First-principles data

formula, symmetry, case, method, remark, result, lab value
AlWO4, "C2/m, monoclinic", -, r2SCANh, -, E_form -2.70 eV per atom, -
Pt3Sb2Se2, "C2/m, monoclinic", -, r2SCAN meta-GGA, -, E_form -0.34 eV per atom, -
Na2AgGdBr6, "C2, monoclinic", -, r2SCAN+rVV10, the magnetic order is undecided, max. atomic moment 6.97 μ_B; J_s 0.28 T; magnetic energy difference ΔE = E_other − E_FM (lowest-energy other order) 0.0 meV per magnetic atom, -
TlCrCl3, Imma, -, r2SCAN+rVV10, -, max. atomic moment 3.50 μ_B; J_s 0.39 T; magnitude of the spin polarisation of the Fermi-level density of states 100 %; magnetic energy difference ΔE = E_other − E_FM (lowest-energy other order) 35 meV per magnetic atom, -
Li6NBr3, "Fm-3m, cubic", -, HSE06 hybrid DFT, -, calculated E_g^dir 3.54 eV; ρ_calc 2.73 g/cm³; energy relative to the most stable decomposition products 60 meV atom⁻¹, -
CsLuTe2, "I4/mcm, tetragonal", -, r2SCAN+rVV10, -, calculated band gap 2.18 eV, -
ReO2, "Pbcn, orthorhombic", -, a test of r2SCAN's magnetic order (no splitting calculated), -, HSE06 mean altermagnetic band splitting 0.000 eV, -
Li2CoFeO4, "I-4m2, tetragonal", -, r2SCAN meta-GGA, -, max. atomic moment 3.80 μ_B; J_s 0.00 T; magnetic energy difference ΔE = E_other − E_FM (lowest-energy other order) -74 meV per magnetic atom, -
Hg3AuO2Br, Cc, -, HSE06 hybrid DFT, -, calculated band gap 1.88 eV, -
Li3FeSe2I2, Pmc21, -, r2SCAN+rVV10, -, average volume per atom 26.6 Å^3/atom, -
TlAgTe2, I-42d, -, r2SCAN meta-GGA, -, average volume per atom 35.3 Å^3/atom, TlAgTe2 (I-4m2): volume 29.23 Å³/atom (diffraction)
SrCu5Ge3, "Cmcm, orthorhombic", -, r2SCAN meta-GGA, -, average volume per atom 16.4 Å^3/atom, -
Mg3Ru5PdSn3, "I-4m2, tetragonal", -, r2SCAN meta-GGA, -, average volume per atom 15.7 Å^3/atom, -
NaGaTi2O6, "Pm, monoclinic", non-spin-polarized, r2SCAN meta-GGA, -, E_form -2.79 eV per atom, -
LuSbO4, "I41/a, tetragonal", -, r2SCAN meta-GGA, -, magnetic moment per atom 0.00 μB/atom, -
Li2MgSn, "F-43m, cubic", -, HSE06 hybrid DFT, -, calculated E_g^dir 2.06 eV, -